Formula & Symmetry & Case & Functional & Result & measured \\
\hline
Ti$_{3}$CN$_{2}$ & P$\bar{3}$m1 & - & r2SCAN & ab-plane electron-phonon resistivity at 300 K 17.76 μΩ cm; phonon-limited resistivity along the c axis at 300 K 16.31 μΩ cm; λ 0.609; average distance an electron travels between collisions at 300 K 4.708 nm & - \\
YPt$_{2}$Al & R$\bar{3}$m & - & r2SCAN & ab-plane electron-phonon resistivity at 300 K 11.28 μΩ cm; phonon-limited resistivity along the c axis at 300 K 24.76 μΩ cm; λ 0.422; average distance an electron travels between collisions at 300 K 8.270 nm & - \\
La$_{2}$AuSi$_{3}$ & P$\bar{6}$m2 & - & r2SCAN & ab-plane electron-phonon resistivity at 300 K 35.11 μΩ cm; phonon-limited resistivity along the c axis at 300 K 232.8 μΩ cm; average distance an electron travels between collisions at 300 K 3.855 nm & - \\
TiZr5C3 & R3 & on the lattice of TiTa5C3 & PBEsol & ab-plane electron-phonon resistivity at 300 K 47.15 μΩ cm; phonon-limited resistivity along the c axis at 300 K 44.86 μΩ cm; λ 0.399; average distance an electron travels between collisions at 300 K 3.325 nm & - \\
Zr4V2C3 & P31m & on the lattice of Nb4V2C3 & r2SCAN & ab-plane electron-phonon resistivity at 300 K 80.26 μΩ cm; phonon-limited resistivity along the c axis at 300 K 73.14 μΩ cm; λ 0.552; average distance an electron travels between collisions at 300 K 2.503 nm & - \\
LaRu2SiAs & I4mm & - & r2SCAN & ab-plane electron-phonon resistivity at 300 K 39.93 μΩ cm; phonon-limited resistivity along the c axis at 300 K 14.25 μΩ cm; λ 0.338; average distance an electron travels between collisions at 300 K 7.307 nm & - \\
LaCuIn$_{3}$ & I4mm & - & r2SCAN & ab-plane electron-phonon resistivity at 300 K 17.80 μΩ cm; phonon-limited resistivity along the c axis at 300 K 33.98 μΩ cm; λ 0.354; average distance an electron travels between collisions at 300 K 10.59 nm & - \\
V$_{2}$CGe & R3m & - & r2SCAN & ab-plane electron-phonon resistivity at 300 K 23.05 μΩ cm; phonon-limited resistivity along the c axis at 300 K 41.73 μΩ cm; λ 0.414; average distance an electron travels between collisions at 300 K 5.625 nm & V2CGe (P63/mmc): resistivity 36 μΩ cm (300 K), resistivity 21 μΩ cm (295 K) \\